Simulation summary

| compound | symmetry | functional | result | measured |
|---|---|---|---|---|
| NaCl-type LaS | - | WC | mean atomic volume 24.8 Å³ per atom | volume = 24.24 Å³/atom (diffraction) |
| ordered Zn₀.₅Cd₀.₅In₂O₄ | F4̄3m | DFT (PBEsol) | ΔH_f -1.55 eV/atom | - |